First-principles data

Crystal	Symmetry	System	Theory	Remark	Result	experiment
NbFe6Ge6	P6/mmm	-	DFT-PBE	-	DOS near EF (about ±0.4 eV) 0.866 states/eV per atom; spin polarization near the Fermi level -23.76 %; highest spin magnetic moment among all atomic sites 1.989 μB	ordered moment 2.05 μB (for Fe, 2 K, powder neutron diffraction)
ordered Hf0.75Zr0.25S2	C2/m, monoclinic	-	PBE+D3(BJ)	-	shortest S–neighbor distance in the first coordination shell 2.532 angstrom; longest S bond length in the first coordination shell 2.555 angstrom	-
O5VW	I4mm, tetragonal	-	r²SCAN+rVV10	-	DOS near EF (about ±0.2 eV) 0.314 states/eV per atom	-
GeO8SiSn2	C2, monoclinic	-3% strain applied along the [100] axis	MACE-MPA-0 (machine-learned potential)	-	strain energy per atom 1.149 meV per atom; σ (uniaxial, tension positive) -0.635 GPa	-
Pd3Sn	P-6m2	-	DFT-PBEsol	doubtful	DOS near EF (about ±0.2 eV) 0.706 states/eV per atom	-
MoNiSi	F-43m, cubic	-	DFT-PBE	-	DOS near EF (about ±0.2 eV) 0.909 states/eV per atom; mean carrier speed at the Fermi energy 1.990 10⁵ m/s; spin polarization near the Fermi level 24.63 %; highest spin magnetic moment among all atomic sites 1.050 μB	-
Nb2O9Pb3Sn	P-3m1, trigonal	lattice parameters set to Ba3SnNb2O9 values	DFT-PBEsol	-	CBM effective mass 0.45 m_e	-
LaNi2P2	I4/mmm	+1% uniaxial strain along [110]	SCAN	doubtful: it relaxed to a cell whose proportions differ from the given one's by over 8%	DOS near EF (about ±0.2 eV) 0.551 states/eV per atom; strain energy per atom 0.743 meV per atom; σ (uniaxial, tension positive) 1.131 GPa	-
rutile GeO2	P42/mnm	+2% biaxial strain in the (001) plane	HSE06@PBE	-	calculated Eg 2.82 eV	unstrained GeO2 (rutile, P42/mnm): band gap 4.68 eV
ordered NiGe0.25Si0.75	R3, rhombohedral	-	vdW-DF-cx	doubtful: it includes the strain energy of another functional's geometry	E_form -0.35 eV/atom	-
As2In4PSb	Amm2, orthorhombic	under +4.5% shear between [001] and [100]	SevenNet-0 (machine-learned potential)	-	strain energy per atom 3.230 meV per atom; shear stress 0.759 GPa	-
SiSe2	P3121	+0.5% biaxial strain in the (0001) plane	PBE0	-	calculated Eg 3.07 eV	unstrained SiSe2 (phase not stated): band gap 2.4 eV
As2Cl2NbV	P2/m, monoclinic	+3% (010) biaxial strain	HSEsol	-	net magnetization 0.00 μB per atom	-
MoRu	P-6m2, hexagonal	+0.8% (0001) biaxial strain	PET-MAD-S 1.6 (machine-learned potential)	-	wavenumber of the lowest-lying optical phonon at the Brillouin zone centre (negative if imaginary) 120.4 cm^-1	-
Na2NbO6Ta	R-3, rhombohedral	-	HSE06@PBE	-	calculated smallest valence-to-conduction band gap at the same k-point 4.119 eV	-
Sc2AsPO8	I-4m2	+3% uniaxial strain along [100]	DFT-r2SCAN	-	direction-averaged hole mass mh (harmonic mean) 3.141 m_e	-
Ti2Co2GeSi	P-6	-1.5% uniaxial strain along [0001]	PET-OMat-S (machine-learned potential)	-	strain energy per atom 1.406 meV per atom; σ (uniaxial, tension positive) -2.143 GPa	-
NbSi3C2Ge2	P3m1	at 4 GPa	DFT-PBEsol	-	V/N 14.0 Å³/atom	-
double perovskite AgCl6Rb2Sb	-	+2.4% (111) biaxial strain	DFT (LDA)	-	direction-averaged hole mass mh (harmonic mean) 0.324 m_e; strain energy per atom 3.047 meV per atom; mean in-plane normal stress in the tension-positive convention 0.776 GPa	-
As6Ga5In	Pmm2, orthorhombic	under +2.25% shear between [001] and [100]	HSE06@PBE	-	calculated smallest valence-to-conduction band gap at the same k-point 0.871 eV	-
ordered In0.75Ga0.25Sb	Cm, monoclinic	-	DFT-PBEsol	without LO-TO splitting	maximum zone-center phonon frequency (no LO-TO splitting) 203 cm^-1	-
BaCu2La2O6	I4/mmm, tetragonal	-	DFT-PBEsol	-	E_form -2.31 eV/atom	-
ReSTe3W	-	two-dimensional (2D) nanosheet	DFT-r2SCAN	-	average distance from each atom to its closest neighbor 2.539 angstrom; thickness d from the bottommost to the topmost atom 4.107 angstrom; lattice parameter a 6.629 angstrom; lattice parameter b 12.49 angstrom; mean radius of the first coordination shell around the rhenium site 2.357 angstrom	-
Ru3Si	Fm-3m, cubic	-	DFT-r2SCAN	-	DOS near EF (about ±0.2 eV) 0.921 states/eV per atom; mean carrier speed at the Fermi energy 2.805 10⁵ m/s; spin polarization near the Fermi level 28.02 %; highest spin magnetic moment among all atomic sites 1.633 μB	-